DFT results

orthorhombic SrLaAuSTe2 (space group Cmcm)
functional: PBEsol
calculated minimum direct band gap: 0.683 eV

1T-HfSe2
functional: r2SCAN
calculated minimum direct band gap: 1.770 eV
experiment: smallest direct gap 2.02 eV (1T, reflectivity)

BeCu2I4 (space group I-42m), (101) surface, 21.0 Å film
functional: PBEsol
calculated minimum direct band gap: 2.456 eV

Sr2TiPtO6 (space group I4/m), (100) surface, 11.0 Å film
functional: HISS
calculated minimum direct band gap: 2.928 eV

tetragonal GaAs (space group P42/mnm)
functional: HSE06
calculated minimum direct band gap: 1.319 eV
experiment: GaAs (zincblende, F-43m): band gap 1.42 eV (298 K)

B4CO4, (110)-oriented film, ~12 Å thick, indexed on the ordered crystal's axes
functional: HISS
calculated minimum direct band gap: 7.237 eV

tetragonal BaAlSiF (space group P4/nmm)
functional: HSE12+SOC
remark: doubtful: the k-mesh, or the interpolation on it, may be too coarse
calculated minimum direct band gap: 0.226 eV

hexagonal GaAl2As3 (space group P63mc), (10-10) surface, film thickness 6.9 Å
functional: GW (G₀W₀@r2SCAN)
calculated minimum direct band gap: 2.601 eV

tetragonal SrCuSeF (space group P4/nmm)
functional: N12-SX
calculated minimum direct band gap: 2.341 eV
experiment: SrCuSeF (P4/nmm): band gap 2.8 eV (film, UV-vis-NIR optical transmission)

tetragonal K2TlVSe4 (space group I-42m)
functional: HSE06
calculated minimum direct band gap: 2.237 eV

Mg2BN2Br, (010) film, about 10 Å thick
functional: HSE06
calculated minimum direct band gap: 3.481 eV

Sr2Pb (space group Pnma), (001) surface, 5.0 Å film
functional: HSE06
remark: doubtful: the run may have ended in a false, metastable or unconverged electronic or spin state
calculated minimum direct band gap: 0.268 eV

tetragonal In2AlAs2Sb (space group I-4m2), (100) surface, film thickness 8.6 Å
functional: HISS+SOC
calculated minimum direct band gap: 1.577 eV

orthorhombic Si2GeSn (space group Fmm2), (010) surface, 19.4 Å slab, dangling bonds saturated with H
functional: HSE06
calculated minimum direct band gap: 1.026 eV

RaAgPoF (space group P4/nmm), (100) surface, 9.4 Å film
functional: r2SCAN
calculated minimum direct band gap: 0.944 eV

hexagonal Ge5Si (space group P-62m)
functional: HSEsol
calculated minimum direct band gap: 0.566 eV

monoclinic Ga5AlP4As2 (space group Cm), (010) surface, film thickness 11.7 Å
functional: HSE06
calculated minimum direct band gap: 2.254 eV

monoclinic CdHgZnS3 (space group P21)
functional: r2SCAN+D3(BJ)
calculated minimum direct band gap: 1.272 eV

orthorhombic Ca2CdBi2 (space group Cmc21)
functional: r2SCAN
calculated minimum direct band gap: 0.430 eV

monoclinic CaV2O6 (space group C2/c), (010) surface, film thickness 9.8 Å
functional: HSE06
calculated minimum direct band gap: 4.837 eV

SiBiTe3 (space group P-31m), sheet, 2 layers
functional: r2SCAN+D3(BJ)
calculated minimum direct band gap: 1.556 eV
experiment: bulk SiBiTe3 (R-3): band gap 0.25 eV (infrared absorption edge)

monoclinic Cd4HgS4Se (space group Cm), (010) surface, film thickness 4.2 Å
functional: HSE06
calculated minimum direct band gap: 2.765 eV

GaAl2AsSb2 (space group Cm), (010) surface, 4.2 Å film
functional: N12
calculated minimum direct band gap: 1.540 eV

rhombohedral Sr2AsCl (space group R-3m)
functional: r2SCAN
calculated minimum direct band gap: 1.751 eV